Computed values

Crystal, Space group, System, lab value, Functional, Remark, Result
magnesium-doped cubic rocksalt GaN (12.5% of cation sites) with a compensating nitrogen deficiency of 4.17% of the N sites, -, "stress-free, one quasi-random Ga42Mg6N46 cell", -, r2SCAN+rVV10, not checked against measurements, a 4.239 Å
orthorhombic CaPdSn2, "Cmcm, No. 63", axes a < c < b, "a = 4.427, b = 11.138, c = 7.456 Å (X-ray diffraction, on the paper's own axes)", r2SCAN, -, lattice constant a 4.449 Å; lattice constant b 11.235 Å; unit-cell parameter c 7.439 Å
V5SiB2, I4/mcm, -, "a = 5.81, c = 10.79 Å (T2, X-ray powder diffraction)", r2SCAN, -, lattice constant a 5.753 Å; unit-cell parameter c 10.696 Å
halite-type AlN with erbium replacing 33.3% of the host cations, -, "stress-free, one quasi-random Al32Er16N48 cell", -, PBEsol, not checked against measurements, a 4.392 Å
tetragonal CaPt2Ge2, "P4/nmm, No. 129", -, -, PBEsol, the lattice has imaginary phonons at 295 K in one or more functionals, lattice constant a 4.2557 Å; unit-cell parameter c 10.2167 Å
polar orthorhombic (Pca21) Hf0.5Zr0.5O2 with Ca on 6.25% of the cation sites and compensating vacancies on 3.12% of the O sites, -, "(001) film at 0% biaxial strain, one quasi-random Hf15Zr15Ca2O62 cell", -, r2SCAN+rVV10, not checked against measurements, a 5.257 Å; b 5.045 Å; c lattice parameter 5.104 Å
Zn-Zr co-doped wurtzite AlN with 8.33% Zn and 8.33% Zr on the cation sites, -, "(0001) film at +1% biaxial strain, one quasi-random Al40Zn4Zr4N48 cell", -, LDA, not checked against measurements, a 3.178 Å; c lattice parameter 4.933 Å
"AlN in the flat-layer P6_3/mmc-type hexagonal structure (planarity imposed), with Mg on 8.33% and Hf on 8.33% of cation sites", -, "stress-free, one quasi-random Al40Mg4Hf4N48 cell", -, r2SCAN, not checked against measurements, a 3.350 Å; c lattice parameter 4.230 Å